{"compound": "half-Heusler IrTiSb", "space_group": "F-43m, no. 216", "system": "+2.4% uniaxial strain along [110], other dimensions held", "lab value": "unstrained IrTiSb (F-43m): smallest direct gap 2.4 eV (powder, diffuse reflectance)", "method": "HSE06", "calculated direct gap E_g,dir [eV]": 2.397}